Mo3ReS4Se4 (P3m1), tellurium dopant on a selenium site (site 3 of 4), 1 in 12 by HSE06+D3(BJ) => N(E) within ~0.4 eV of E_F 0.219 states/eV per atom
Ti5Ni3 (P4/mmm), Sc substituting for Ti (14-fold site), 1 in 20 by DFT-HSE06 => N(E) within ~0.4 eV of E_F 0.633 states/eV per atom
Mn2CoNi (I-4m2), zinc dopant on a manganese site (site 1 of 2), 1 in 16 by DFT-PBEsol (remark: doubtful) => N(E) within ~0.4 eV of E_F 1.254 states/eV per atom, spin polarisation near the Fermi level 7.17 %, total spin moment m_s of the cell 20.01 μ_B, maximum local spin moment 2.139 μ_B
purple plague (gold dialuminide) (Fm-3m) by optB88-vdW => N(E) within ~0.4 eV of E_F 0.305 states/eV per atom
AuIn2 (Fm-3m), iridium dopant on an indium site, 1 in 16 by LAK (remark: doubtful) => N(E) within ~0.4 eV of E_F 0.368 states/eV per atom
Sn8Ge7Si (P3m1), neutral Sn interstitial, 48-atom cell by DFT (LDA) => N(E) within ~0.4 eV of E_F 0.180 states/eV per atom
CaSc2In9 (P4/mmm), neutral hydrogen at an interstitial site, 24-atom cell by DFT-PBEsol => N(E) within ~0.4 eV of E_F 0.444 states/eV per atom
ordered Si1.5Ge0.5C (Pmn2_1), neutral carbon self-interstitial, 24-atom cell by DFT-r2SCAN => N(E) within ~0.4 eV of E_F 0.129 states/eV per atom
Hf3Fe2In3 (P31m), tin dopant on an indium site, 1 in 9 by TM => N(E) within ~0.4 eV of E_F 0.739 states/eV per atom
AuCuIn (I4mm) by DFT-PBEsol => N(E) within ~0.4 eV of E_F 0.306 states/eV per atom
Ta2Ru3In (P4/mmm), neutral tantalum vacancy, 24-atom cell by DFT-HSE06 => N(E) within ~0.4 eV of E_F 0.113 states/eV per atom
MnAgZn (P4/nmm) by DFT (LDA) => N(E) within ~0.4 eV of E_F 0.607 states/eV per atom
Sn6GeSi3 (P1) by HISS => N(E) within ~0.4 eV of E_F 0.073 states/eV per atom
CuPd5Au6In4 (Fmmm) by DFT-PBEsol (remark: doubtful) => N(E) within ~0.4 eV of E_F 0.364 states/eV per atom, mixing enthalpy with respect to Pmmm Pd3Au3In2 and Pmmm Cu3Au3In2 4.654 meV/atom
tetragonal MnV2O4 (I4_1/amd) by WC (remark: not the ground state) => N(E) within ~0.4 eV of E_F 0.749 states/eV per atom, spin polarisation near the Fermi level 84.33 %, maximum local spin moment 4.450 μ_B; vs measured: MnV2O4 (Fd-3m): ordered moment = 4.2 μB (for Mn, roughly, at 5 K, by neutron diffraction, on a powder)
Sc8C2N3 (C2/m) by DFT (LDA) (remark: doubtful: the average over energy may be far from the value at the Fermi level itself, and can even change the other way) => N(E) within ~0.4 eV of E_F 0.577 states/eV per atom